DFT results

DFT (PBEsol) gives tetragonal BaTiO3 (P4mm) (+2.4% uniaxial strain along [110]) an a of 4.012 Å, a unit-cell parameter c of 4.016 Å, a density of 5.993 g/cm^3, an average nearest-neighbour interatomic distance of 2.102 Å, a minimum distance from Ba to its nearest neighbors of 2.796 Å and a maximum first-shell bond length around barium of 2.881 Å. When unstrained BaTiO3 (perovskite, P4mm) is measured, a = 3.992 Å. When unstrained BaTiO3 (tetragonal, P4mm) is measured, the density is 6.02 g/cm³ (calculated from crystal structure). HSE06@PBE gives ordered Cd₀.₅Zn₀.₅ClBr (Cm) ((100) plane strained biaxially by +1%) a theoretical band gap of 4.21 eV. DFT (PBE) predicts that the Cu-Sn compound Cu₃Sn (Pmmn) (remark: doubtful) has a maximum first-shell bond length around copper of 3.023 Å. DFT (PBEsol) predicts that SrCaFeBiO6 (F-43m) (remark: not the ground state) has a net magnetic moment μ of 0.29 μB/atom. r2SCAN meta-GGA gives chalcopyrite zinc silicon arsenide a theoretical band gap of 1.41 eV. Experimentally, it has a band gap of 1.7 eV (chalcopyrite, 298 K). PET-MAD-S 1.6 (machine-learned potential) predicts that CNNbTi (Cm) ((001) plane strained biaxially by +1.5%) has a mean atomic volume of 10.7 Å³/atom. GW (G₀W₀@PBE) gives the lithium beryllium antimonide LiBeSb (P6₃mc) a theoretical lowest direct band-gap energy E_dir of 1.743 eV. DFT (PBE) gives ordered AlP₀.₇₅As₀.₂₅ (Amm2) a hole effective mass (harmonic mean over directions) of 0.306 m_e, a Voigt–Reuss–Hill shear modulus of 45.27 GPa, a Hill-averaged Young's modulus of 114.0 GPa, a VRH Poisson's ratio of 0.259 and an estimated Vickers hardness (empirical correlation) of 6.836 GPa. PET-OMat-S (machine-learned potential) gives the Pt-Cu compound PtCu₃ (Pmmm) a mean atomic volume of 12.9 Å³/atom. DFT (PBEsol) predicts that YTiO3 (P63/mmc) has a mean atomic volume of 12.5 Å³/atom. Experiment gives YTiO3 (Pnma) a volume of 11.47 Å³/atom (127 K, diffraction). DFT (PBE) gives aluminum antimonide (AlSb) (Pmmn) an a of 4.052 Å, a unit-cell parameter b of 5.683 Å, a unit-cell parameter c of 4.135 Å, a density of 5.189 g/cm^3, an average nearest-neighbour interatomic distance of 2.872 Å and a minimum distance from Al to its nearest neighbors of 2.872 Å. Experiment gives AlSb (F-43m) a density of 4.26 g/cm³ (300 K). DFT-LDA gives orthorhombic cesium lead bromide a theoretical band gap of 2.67 eV.